At the HSE06 level, luzonite AsCu3S4 shows a calculated direct gap E_g,dir of 0.938 eV. Experiment gives it a band gap of 1.2 eV.

According to HSE06@PBE, a sheet of AlSe (+2% biaxial strain in its plane) has a calculated direct gap E_g,dir of 3.308 eV.

At the LDA level, Ga4Sb3PS4 (Cm) shows a calculated direct gap E_g,dir of 0.534 eV.

At the GFN1-xTB (tight binding) level, hexagonal MoSe6W2 (P-6m2) ((0001) plane strained biaxially by +1.5%) (remark: doubtful: it relaxed to a cell whose proportions differ from the given one's by over 8%) shows a calculated direct gap E_g,dir of 1.176 eV.

According to LAK, rhombohedral AsInS2 (R3m) has a calculated direct gap E_g,dir of 1.671 eV.

According to LDA, triclinic C16H11ClO (P1) has a calculated direct gap E_g,dir of 2.104 eV.

At the PBEsol level, rhombohedral Ba2BiO6Sb (R-3) ((0001) plane strained biaxially by +1%) shows a calculated direct gap E_g,dir of 2.642 eV.

According to AM05, triclinic O7S2Zn (P-1) has a calculated direct gap E_g,dir of 5.027 eV.